Within r2SCAN, La₂Co₅Si₄ (Fmmm, No. 69) is found to have a theoretical band gap of 0.00 eV. Within HSE06, YSb₃S₆ (P2₁/m, No. 11) is found to have a theoretical band gap of 1.52 eV. Within HSE06, Ba6RhP2Br3 (C2/m) is found to have a theoretical band gap of 1.99 eV. cesium titanium iodide (Fm-3m, No. 225) was studied in HSE06, where its theoretical band gap equals 1.79 eV. In experiments on it, the band gap is 1.02 eV. Within HSE06, Ca2CeHfP4 (P2/m) is found to have a theoretical band gap of 0.44 eV. Within HSE06, ytterbium niobate (C2/c, No. 15) is found to have a theoretical band gap of 4.53 eV. Experimentally, it has an optical gap of 4.9 eV (from a fit with excitons, not a Tauc plot, at room temperature, by diffuse reflectance, on a powder). Within HSE06, Ca₅Y₇Al₁₆Cr₂Si₂O₄₈ (P1, No. 1) is found to have a theoretical band gap of 1.64 eV. Within r2SCAN+rVV10, C₆H₆CuN₂O₄ (C2/c, No. 15) is found to have a theoretical band gap of 1.66 eV. Within r2SCAN, CaZnGa (C2/m, No. 12) is found to have a theoretical band gap of 0.00 eV. La₃Ni₄Ge₄ (Immm, No. 71) was studied in r2SCAN, where its theoretical band gap equals 0.00 eV. Within r2SCAN, V₄MoIr₅ (P4/mmm, No. 123) is found to have a theoretical band gap of 0.00 eV. LaMo(PO₄)₂ (P-3m1, No. 164) was studied in HSE06, where its theoretical band gap equals 3.62 eV. Within HSE06, Mn₃Ti₃Sb₂O₁₆ (P1, No. 1) is found to have a theoretical band gap of 2.22 eV. Within r2SCAN+rVV10, BiScSe (P4/nmm) is found to have a theoretical band gap of 0.00 eV. CaHCl₃ (P2₁/c, No. 14) was studied in r2SCAN+rVV10, where its theoretical band gap equals 6.20 eV. Zr₂Pt₂AlBi (I-42d, No. 122) was studied in HSE06, where its theoretical band gap equals 1.29 eV. Within HSE06, Rb2TiBr6 (Fm-3m) is found to have a theoretical band gap of 2.60 eV. Within r2SCAN+rVV10, Nd3AlS6 (Cmc21) (remark: 4f levels left out) is found to have a theoretical band gap of 2.39 eV. Within HSE06, C₆H₁₁BrO₂ (P2₁/c, No. 14) is found to have a theoretical band gap of 6.49 eV. Within r2SCAN+rVV10, C₅H₅NS (P2₁/c, No. 14) is found to have a theoretical band gap of 2.53 eV. Within HSE06, Na₄Sc₃AlO₈ (R-3m, No. 166) is found to have a theoretical band gap of 5.60 eV. NaUVO₅ (C2/c, No. 15) was studied in HSE06, where its theoretical band gap equals 2.07 eV. Within r2SCAN, Ti₃BTe (P2₁/m, No. 11) is found to have a theoretical band gap of 0.00 eV. Rb2Se2 (P-62m) was studied in HSE06, where its theoretical band gap equals 1.87 eV. Within r2SCAN+rVV10, Ca₂La₂Sb₂N (I4/mmm, No. 139) is found to have a theoretical band gap of 0.00 eV. Within r2SCAN, Ti2Ni2Pt2ZnAl (P-4m2) is found to have a theoretical band gap of 0.00 eV. CsFe₂SnBr₈ (P1, No. 1) was studied in HSE06, where its theoretical band gap equals 1.90 eV. KVO(SO₄)₂ (P2₁2₁2₁, No. 19) was studied in HSE06, where its theoretical band gap equals 3.22 eV. Tl₃AgNp₂S₆ (C2/m, No. 12) was studied in HSE06, where its theoretical band gap equals 1.76 eV. Sc₂GeSe (Pmmn, No. 59) was studied in HSE06, where its theoretical band gap equals 0.00 eV. Within HSE06, MgHf5N6 (C2/m) is found to have a theoretical band gap of 0.00 eV. Ti₁₅TaO₃₂ (P-4m2, No. 115) was studied in HSE06, where its theoretical band gap equals 0.00 eV.